Simulation summary

crystal	symmetry	case	method	remark	result	measured
HgMnSeTe	P3m1, No. 156	-	r2SCAN+rVV10	not the ground state	magnetic moment per atom 1.25 μB/atom	-
NaCl-type aluminum arsenide	-	-	HSE03	-	computed electronic band gap 0.00 eV	AlAs (zinc blende, F-43m): band gap = 2.15 eV (300 K, indirect)
zinc tungstate	I41/a, No. 88	-	HSE06	-	heat of formation -1.83 eV per atom	ZnWO4 (P2/c): formation enthalpy = -1231 kJ/mol (298 K, Kubaschewski's thermochemical tables)
Sc2SiGeSe6	R3, No. 146	-4.5% biaxial strain parallel to (0001), zero out-of-plane strain	MACE-MPA-0+D3(BJ) (machine-learned potential)	without LO-TO splitting	highest optical phonon frequency at Γ 448 1/cm	-
ScRb2CsP2O8	P-3m1, No. 164	-	PBEsol	-	static dielectric constant ε0 10.9	-
MgHgZn3S3Te2	Cm	-	HSE06	-	computed lowest direct band-gap energy E_dir 1.523 eV	-
NbTl2KSe4	I-42m, No. 121	-	DD-RSH-CAM	-	computed electronic band gap 2.91 eV	-
Ti3HfCN	Amm2, No. 38	-	PET-MAD-S 1.6 (machine-learned potential)	without LO-TO splitting	highest optical phonon frequency at Γ 646 1/cm	-
Al2Sr	I41/amd, No. 141	-	PBEsol	-	ρ0 × λ (∥ c) 23.33 10⁻¹⁶ Ω m²	-
rubidium hafnium chloride	P-3m1, No. 164	same cell size and shape as Rb2TiCl6	r2SCAN	-	nearest-neighbor distance averaged over all atoms 2.678 Å; average of the 6 shortest interatomic distances from the Hf site 2.446 Å	-
Sn3Si4C3	R3m	+1% biaxial strain in the (0001) plane	AM05	doubtful	near-Fermi-level density of states (DOS, window half-width ≈ 0.2 eV) 0.169 states/eV per atom	-
BaIrF6	R-3m	-0.75% biaxial strain in the (11-20) plane	PBEsol	-	wavenumber of the lowest-lying optical phonon at the Brillouin zone centre (negative if imaginary) -31.44 1/cm	-
InSnSb	P63mc	+1.2% uniaxial strain along [0001]	PBEsol	-	V/N 29.0 Å³/atom	-
CdZnFe2Ti8	I4/mmm, No. 139	-	HISS	-	near-Fermi-level density of states (DOS, window half-width ≈ 0.4 eV) 0.467 states/eV per atom	-
Zn3BeS4	P-43m, No. 215	-	HSE06	-	conduction-band effective mass 0.24 mₑ	-
Ga2AlP2As	Cm	-	r2SCAN	-	heat of formation -0.56 eV per atom	-